compound	symmetry	theory	result	experiment
cubic Be1 Fe1 Ti2	Fm-3m	GGA-PBE	D_calc 5.15 g/cc; cohesive energy per atom 5.03 eV atom⁻¹; electronic density of states at the Fermi level N(E_F) 0.53 per eV per atom	-
LiTiVO4	Imma	r2SCAN+U	D_calc 3.85 g/cc; decomposition energy ΔE_d (compound minus competing phases) -3 meV per atom	-
tetragonal Au2 Sc3 W15	P4/mmm	GGA-PBE	D_calc 16.08 g/cc; decomposition energy ΔE_d (compound minus competing phases) 48 meV per atom; cohesive energy per atom 7.35 eV atom⁻¹; electronic density of states at the Fermi level N(E_F) 0.55 per eV per atom	-
orthorhombic copper(I) sulfate	Fddd	r2SCAN+D4	volume 12 Å³/atom	-
hexagonal Mo1 N2 Zn1	P63/mmc	r²SCAN	D_calc 7.96 g/cc; cohesive energy per atom 4.58 eV atom⁻¹	-
orthorhombic F7 La1 Ti1	Pmmn	r2SCAN+rVV10	formation enthalpy -4.0 eV atom⁻¹	-
monoclinic Cu3 Ga4 La1 O12	C2/m	r²SCAN	maximum atomic magnetic moment μ_max 0.98 μ_B; volume magnetization μ_0M 0.00 T; E(lowest non-FM order) − E(FM) -10 meV per magnetic atom	-
orthorhombic Cl5 Mo1 Tl3	Cmcm	r2SCAN+U+rVV10	formation enthalpy -1.1 eV atom⁻¹	-
orthorhombic Cs5 Gd1 Se3 Te1	Pmn21	GGA-PBE	D_calc 3.66 g/cc; decomposition energy ΔE_d (compound minus competing phases) 56 meV per atom; cohesive energy per atom 3.03 eV atom⁻¹	-
orthorhombic strontium aluminate	Pnma	r²SCAN	volume 10 Å³/atom	SrAl2O4 (P21): volume = 13.71 Å³/atom (diffraction)
trigonal Ni1 O9 Ru2 Sr3	P-3c1	HSE06	computed minimum vertical gap between the valence and conduction bands 2.47 eV; D_calc 6.15 g/cc	-
cubic Ir1 Yb1	Pm-3m	GGA-PBE	volume 19 Å³/atom	volume = 18.73 Å³/atom (diffraction)